Within PBEsol+D3, tetragonal CuK4CsO2Se in No. 123 (+0.75% [001] uniaxial strain) is found to have an E_strain of 0.266 meV atom⁻¹ and a longitudinal stress in uniaxial tension (+) or compression (−) of 0.421 GPa.

Within HSE06 hybrid DFT, AlGa11 in Cm is found to have a N(E) within ~0.4 eV of E_F of 0.191 states/eV per atom.

monoclinic LiMg2 in No. 15 was studied in r2SCAN meta-GGA, where its computed E_g equals 0.00 eV.

Within r2SCAN meta-GGA, Rb2CaThO4 in P2/m is found to have an O-site bond length averaged over the 3 nearest neighbours of 2.395 Å.

monoclinic Sr2ZnNBi in No. 11 was studied in PET-OMAD-S+D3(BJ) (machine-learned potential), where its formation energy from the elements equals -0.78 eV/atom.

Within GGA-PBEsol, SrMgZn5 in I-4m2 is found to have a volume per atom of 18.0 Å3/atom.

Within DFT-LDA, SnHg2MgTe4 in I-4 (remark: doubtful: it includes the strain energy of another functional's geometry) is found to have a formation energy from the elements of -0.21 eV/atom.

Within r2SCAN+D3(BJ)-ATM+SOC, hexagonal MoZrSi in No. 189 is found to have a volume per atom of 16.7 Å3/atom.

Within GGA-PBEsol, GaAl3As4 in P-3m1 is found to have a lowest Γ-point phonon frequency excluding acoustic modes (imaginary reported as negative) of 62.74 1/cm.

Pt10SiGe in P-1 was studied in GAM, where its N(E) within ~0.4 eV of E_F equals 0.820 states/eV per atom.

Within PET-MAD-S 1.6+D3(BJ) (machine-learned potential), orthorhombic Li4RbCsP2 in No. 25 is found to have a volume per atom of 23.5 Å3/atom.

Within r2SCAN meta-GGA, tetragonal YBaNO in No. 123 is found to have a volume per atom of 18.1 Å3/atom.

Within r2SCAN+rVV10, hexagonal RhPt in No. 187 is found to have a volume per atom of 14.5 Å3/atom.

tetragonal Co2CaGe2 in No. 139 was studied in TM, where its volume per atom equals 15.7 Å3/atom.

Within DFT-LDA, RbPdH3 in P63/mmc is found to have a computed E_g of 0.00 eV.

Within HISS, tetragonal CoFeSrSi2 in No. 119 (+2.25% (001) biaxial strain) is found to have a volume per atom of 17.2 Å3/atom.

Within r2SCAN meta-GGA, monoclinic WP2 in No. 12 (-3% (100) biaxial strain) is found to have a unit cell dimension a of 8.532 Å, a unit-cell edge length b of 3.094 Å, a length of lattice vector c of 7.251 Å, a density ρ of 9.657 g/cm^3, a nearest-neighbor distance averaged over all atoms of 2.367 Å and a minimum first-shell distance around P of 2.185 Å. Experimentally, WP2 (alpha, monoclinic OsGe2-type, C2/m) has a = 8.49, b = 3.162, c = 7.456 Å (single crystal, single-crystal X-ray diffraction, on the paper's own axes). Experimentally, unstrained WP2 (α, C2/m) has a density of 9.3 g/cm³.

rhombohedral TiBaF6 in No. 166 was studied in TM, where its computed E_g equals 4.45 eV.

trigonal Al2GaZn2 in No. 164 was studied in r2SCAN+D3(BJ), where its volume per atom equals 17.1 Å3/atom.

Within r2SCAN meta-GGA, tetragonal Ru2MoSc3 in No. 123 is found to have a volume per atom of 17.1 Å3/atom.

tetragonal CrTa5 in No. 123 was studied in HSE06 hybrid DFT (remark: without LO-TO splitting), where its highest phonon wavenumber at q = 0 (without LO–TO splitting) equals 240 1/cm.

Within HSE06+BSE, monoclinic K3CsFr2Br6 in No. 12 is found to have a refractive index at 589 nm including excitonic effects of 1.806.

Within EAM (force field), orthorhombic AlMg4 in No. 71 is found to have a polycrystalline shear modulus in the Voigt-Reuss-Hill approximation of 14.23 GPa, a VRH-averaged elastic modulus E of 38.23 GPa, a VRH Poisson's ratio of 0.343, a longitudinal sound speed in the polycrystalline material of 5.575 km/s, a shear sound speed (polycrystalline) of 2.726 km/s and a Debye temperature derived from elastic moduli of 327.6 K.

hcp Au in No. 194 was studied in DFT-LDA, where its N(E) within ~0.2 eV of E_F equals 0.293 states/eV per atom and its ⟨v_F⟩ equals 12.99 10⁵ m/s.

rhombohedral BiNaTe2 in No. 166 was studied in TPSS, where its volume per atom equals 33.2 Å3/atom.

cubic TaKO3 (+1% [111] uniaxial strain) was studied in PET-OMAD-S (machine-learned potential), where its E_strain equals 0.926 meV atom⁻¹ and its longitudinal stress in uniaxial tension (+) or compression (−) equals 2.359 GPa.

Within r2SCAN meta-GGA, VMo5 in Cmmm is found to have a N(E) within ~0.2 eV of E_F of 0.500 states/eV per atom, a free-carrier plasma energy averaged over all directions of 7.119 eV and a directionally averaged resistivity–mean free path product of 8.136 10⁻¹⁶ Ω m².

Within MACE-MPA-0 (machine-learned potential), trigonal CuNiIr in No. 156 (remark: without LO-TO splitting) is found to have a highest phonon wavenumber at q = 0 (without LO–TO splitting) of 239 1/cm.

half-Heusler IrTiAs was studied in MACE-MPA-0 (machine-learned potential), where its bulk modulus K equals 195 GPa.

TiCu2Ga in P4/mmm was studied in TM, where its volume per atom equals 13.4 Å3/atom.

orthorhombic SnCaO3 in No. 63 (+2% [100] uniaxial strain) was studied in QSGW, where its computed E_g equals 5.43 eV. When unstrained SnCaO3 (Pnma) is measured, the optical gap is 4.44 eV (at an unstated temperature).

Ba4SbAs3O14 in C2/m was studied in r2SCAN meta-GGA, where its average electronic part of the relative permittivity equals 4.393 and its direction-averaged n(0) equals 2.096.